DFT results

K3Tl2InO6 (space group C2/m, monoclinic) by GGA-PBEsol (remark: doubtful) => hole effective mass (harmonic mean over directions) 1.174 mₑ
Cs4Si2As3P (space group Cm, monoclinic) by r2SCANh => theoretical E_gap 1.98 eV
ZrVSe2Te2 (space group P2/m) by revTPSS => DOS within ~0.2 eV of EF 0.404 states/eV per atom, DOS spin polarization near EF 60.62 %, maximum local spin moment 1.465 μ_B
AuHg2AlS4 (space group I-42m, tetragonal) by SOGGA11-X => theoretical E_gap 2.76 eV
InSbS3 (space group Cmc2_1, orthorhombic) by r2SCAN+D3(BJ) => frequency of the lowest Γ-point optical mode (negative values denote imaginary frequencies) 29.48 cm-1
KNa2PO3S (space group Cm, monoclinic), (001) in-plane biaxial strain of -1.5% by HSE06+BSE => Eb^exc of the direct-exciton ground state 1.141 eV, first bright exciton energy EX 4.948 eV, real part of the complex refractive index at 589 nm with excitonic effects 1.811
PbHfO3 (space group R3m), -0.75% biaxial strain in the (0001) plane by GGA-PBEsol => atomic volume 14.0 Å³/atom [lab value: unstrained PbHfO3 (Pbam): volume = 14.12 Å³/atom (diffraction)]
Au3GeBi2 (space group I4/mmm, tetragonal) by r2SCAN+SOC => theoretical E_gap 0.00 eV